Computed values

When unstrained AlP (F-43m) is measured, the band gap is 2.45 eV (300 K, indirect absorption edge). Within PBE+D3, zinc-blende aluminum phosphide (F-43m) (-0.5% biaxial strain in the (001) plane) is found to have a computed band gap of 1.55 eV.
As measured, FeAs2 (Pnnm) has a band gap of 0.22 eV (marcasite/loellingite type, thermal gap, from slope Eg/2kT, intrinsic above 170 K, resistivity vs temperature). Within LDA, loellingite iron diarsenide is found to have a computed band gap of 0.23 eV.
Experiment gives unstrained Ta (Im-3m) a band gap of 0 eV (a metal, no gap). Within r²SCAN, Ta (Im-3m) (+3% biaxial strain in the (001) plane, other dimensions held) is found to have a computed band gap of 0.00 eV.
Within PBE0@PBE, YGaN₂ (P-4m2) is found to have a computed band gap of 2.24 eV.